First-principles data

Calculations on MgAu(CN)3 (space group P21/m) with r²SCAN yield a net moment of 0.0 μB/atom.
With HSE06, we obtain for triclinic barium zirconium selenide (BaZrSe3) (space group P-1, no. 2) a calculated least direct gap of 2.61 eV.
Calculations on tetragonal SrPtSi3 (space group I4mm, no. 107) with r2SCAN+rVV10 yield a net moment of 0.0 μB/atom.
With r²SCAN, we obtain for triclinic Mg3Cr2N6 (space group P1, no. 1) an energy of formation of -0.6 eV/atom.
With r²SCAN, we obtain for hexagonal Rh2TiAl (space group P63/mmc, no. 194) a density of 7.69 g/cm³, an energy above competing phases of 314 meV/atom, a cohesive energy of 5.55 eV/atom and a states at Fermi level of 0.49 per eV per atom.
With r2SCAN+rVV10, we obtain for rhombohedral EuMgPBr (space group R-3m, no. 166) a density of 4.46 g/cm³, an energy above competing phases of 30 meV/atom and a cohesive energy of 3.88 eV/atom.
With HSE06, we obtain for trigonal Ba3Dy4O9 (space group P3, no. 143) (remark: 4f levels left out) a calculated least direct gap of 5.07 eV.
Calculations on rhombohedral Tm2Rh3Cu (space group R-3m, no. 166) with r²SCAN yield a volume of 17 Å³/atom.
With r2SCAN+D4, we obtain for (SOCl2)2(Cl2) (space group P2/c) a net moment of 0.0 μB/atom.
Calculations on Na4Si2As2O3 (space group P321) with PBE yield an energy of formation of -1.4 eV/atom.
Calculations on EuWO4Cl (space group C2/m) with r²SCAN yield a density of 5.61 g/cm³ and a cohesive energy of 5.85 eV/atom.
Calculations on rhombohedral In2Se2S (space group R-3m, no. 166) with DD-RSH-CAM with spin-orbit coupling yield a calculated band gap of 1.0 eV.
Calculations on PaB2 (space group P6/mmm) (no spin) with r²SCAN yield a bulk modulus of 199 GPa.
Calculations on MnCdBi (space group P4/nmm) with the learned potential PET-OMATPES, at its own relaxed structure and not DFT's yield a volume in a learned potential, at its own relaxed structure of 23.75 Å³ per atom, a formation energy in a learned potential, at its own relaxed structures of -0.029 eV per atom and an energy above rivals in a learned potential, at its own relaxed structures of 54 meV per atom.
With HSE06, we obtain for tetragonal LaCuSbF (space group P4/nmm, no. 129) a calculated band gap of 0.0 eV.
With r²SCAN, we obtain for orthorhombic LuZrHgGa2 (space group Cmmm, no. 65) a bulk modulus of 99 GPa.
Calculations on cubic Co2VGe (space group Fm-3m, no. 225) with r²SCAN yield a largest atomic moment of 1.20 μB, a magnetisation of 0.75 T, a size of the spin polarisation at Fermi level of 100 % and a lead of parallel spins over the best other order of 94 meV per magnetic atom.
Calculations on bcc tellurium(VI) fluoride with r²SCAN yield a net moment of 0.0 μB/atom.
Calculations on cubic NaBa2NpO6 (space group Fm-3m, no. 225) with r²SCAN yield an electronic permittivity by r2SCAN of 3.82.
Calculations on SrNi4RhSb3 (space group Amm2) with r²SCAN yield an energy of formation of -0.4 eV/atom.
With r²SCAN, we obtain for LiMn2Ge (space group Fm-3m) a net moment of 0.0 μB/atom.
Calculations on AgI (space group P42/ncm) with HSE06 yield a calculated band gap of 3.1 eV. Measurements on AgI (wurtzite, P63mc) find a band gap of 2.8 eV (300 K).
Calculations on hexagonal Li4VO2F3 (space group P63/mmc, no. 194) with r2SCAN+rVV10 yield a volume of 8 Å³/atom.
Calculations on monoclinic TlLu2SCl5 (space group P2/c, no. 13) (spin polarization neglected) with PBE yield a calculated band gap of 3.8 eV.
Calculations on orthorhombic RbY2Te5 (space group Fmm2, no. 42) with r2SCAN+rVV10 yield an energy of formation of -1.2 eV/atom.
With r²SCAN, we obtain for rhombohedral Cs2Mn2Au15 (space group R-3m, no. 166) a volume of 21 Å³/atom.
With r²SCAN, we obtain for cubic RbNpF6 (space group Fm-3m, no. 225) (remark: the magnetic order is undecided) a largest atomic moment of 1.77 μB, a magnetisation of 0.10 T and a lead of parallel spins over the best other order of 0.0 meV per magnetic atom.
Calculations on monoclinic RbIn5S8 (space group C2/m, no. 12) with r2SCAN, on the structure from r2SCANh yield an electronic permittivity in r2SCAN of 6.14.
Calculations on orthorhombic boron orthophosphate (BPO4) (space group C2221, no. 20) with r²SCAN yield a net moment of 0.0 μB/atom.
Calculations on D03 NdMg3 with r²SCAN yield a volume of 25 Å³/atom. As measured, NdMg3 (Fm-3m) has a volume of 25.23 Å³/atom (diffraction).
With HSE06, we obtain for monoclinic LuAgTe2 (space group P2/m, no. 10) a calculated band gap of 1.5 eV.
With PBEsol, we obtain for tetragonal MgV4C4 (space group I4/m, no. 87) a net moment of 0.0 μB/atom.